Ga1 In3 N4 in R-3m, rhombohedral, under 7.5 GPa
functional: r2SCAN
cell volume per atom: 11.4 Å³ per atom

Co3 Ga6 Ni2 Rh1 in I4/mmm, tetragonal, under biaxial strain of -1.5% in the (110) plane
functional: r2SCAN
cell volume per atom: 12.1 Å³ per atom

copper thiophosphate in P-43m, cubic
functional: PET-OMAD-S (machine-learned potential)
cell volume per atom: 16.8 Å³ per atom
observed: Cu3PS4 (Pmn21): volume 17.52 Å³/atom (diffraction)

Hf1 Se2 Te6 Zr3 in P2/m, monoclinic
functional: r2SCAN+rVV10
cell volume per atom: 30.0 Å³ per atom

C8H12N4 in P-1, -1.2% uniaxial strain along [001]
functional: HSE06+D3
cell volume per atom: 9.4 Å³ per atom
observed: unstrained C8H12N4 (P-1): volume 9.86 Å³/atom (183 K, diffraction)

Cr3 V2 in I4/mmm, tetragonal, under biaxial strain of -2% in the (001) plane
functional: r2SCAN-L
cell volume per atom: 11.7 Å³ per atom

Co1 Cu3 Ni12 in P4/mmm, tetragonal
functional: EAM (force field)
cell volume per atom: 11.1 Å³ per atom

TFE in P21/c, monoclinic, under 6 GPa
functional: r2SCAN+D3(BJ)
cell volume per atom: 9.6 Å³ per atom

Ti4RuFe3 in I4/mmm, -0.75% biaxial strain in the (001) plane
functional: PBEsol
cell volume per atom: 12.7 Å³ per atom

Mg5 Pb1 S4 Se2 in P3m1, trigonal
functional: BEEF-vdW
cell volume per atom: 26.1 Å³ per atom

Mg3 S2 Te3 Zn2 in Imm2, orthorhombic
functional: PBEsol
cell volume per atom: 26.8 Å³ per atom

CO2 in Pnma
functional: PBEsol+D3(BJ)
cell volume per atom: 14.2 Å³ per atom
observed: CO2 (Pa-3): volume 14.82 Å³/atom (150 K, diffraction)

Mg1 Pd1 Zn1 Zr1 in F-43m, cubic
functional: r2SCAN
cell volume per atom: 17.3 Å³ per atom

Cd2 Hg2 S3 Te1 in Pmmm, orthorhombic
functional: r2SCAN
cell volume per atom: 22.7 Å³ per atom

Pd4 Si3 Sr2 Zn1 in P-4m2, tetragonal
functional: HSE06
cell volume per atom: 18.8 Å³ per atom

Al3 In3 Rh2 in Pmc21, orthorhombic
functional: PBEsol
cell volume per atom: 18.1 Å³ per atom

V3PbC in Cmcm, at 16 GPa
functional: PET-OMat-S (machine-learned potential)
cell volume per atom: 13.1 Å³ per atom

Ge1 Rh5 in C2/m, monoclinic, under 6 GPa
functional: SevenNet-l3i5 (machine-learned potential)
cell volume per atom: 14.0 Å³ per atom

Hg7O3Cl2 in Pbcm, +1% biaxial strain in the (001) plane
functional: LDA
remark: doubtful: it relaxed to a cell whose proportions differ from the given one's by over 8%
cell volume per atom: 21.0 Å³ per atom
observed: unstrained Hg7O3Cl2 (Pbcm): volume 22.02 Å³/atom (diffraction)

Se8 Sn1 Ta2 V1 in P3m1, trigonal, uniaxial strain ∥ [11-20]: -1%
functional: rev-vdW-DF2
cell volume per atom: 22.7 Å³ per atom

Mn8 N1 in Fm-3m, cubic
functional: LDA
remark: doubtful: the cell isn't fully relaxed
cell volume per atom: 9.6 Å³ per atom

Al5 Sb3 Te3 in Pmm2, orthorhombic, under biaxial strain of +0.5% in the (001) plane
functional: HSE06
cell volume per atom: 31.1 Å³ per atom

CaZn2O3 in Immm, at 15 GPa
functional: PBEsol
cell volume per atom: 10.4 Å³ per atom

La4AsSe7 in P-4m2
functional: r2SCAN
cell volume per atom: 25.8 Å³ per atom

scheelite-type PWO, uniaxial strain ∥ [001]: +1%
functional: r2SCAN
cell volume per atom: 15.2 Å³ per atom
observed: unstrained PbWO4 (I41/a): volume 14.91 Å³/atom (1 K, diffraction)

Co1 Ru7 in Fm-3m, cubic, under biaxial strain of -1.6% in the (001) plane
functional: PET-OMat-S (machine-learned potential)
cell volume per atom: 13.2 Å³ per atom

Ga1 O1 Y3 in Pm-3m, cubic
functional: TM
cell volume per atom: 20.4 Å³ per atom

UAu2B2C in I4/mmm
functional: N12
cell volume per atom: 13.4 Å³ per atom

yttrium fluorosulfide in P63/mmc, hexagonal
functional: HSE06
cell volume per atom: 19.7 Å³ per atom
observed: volume 19.88 Å³/atom (diffraction)

Bi2 Ge1 Se2 Te2 in R-3m, rhombohedral
functional: r2SCAN+rVV10
cell volume per atom: 28.2 Å³ per atom

Pd10SeS7 in P1, +1% uniaxial strain along [010]
functional: PBEsol
cell volume per atom: 16.6 Å³ per atom

In1 La2 Te1 in Imma, orthorhombic
functional: PBEsol
cell volume per atom: 33.3 Å³ per atom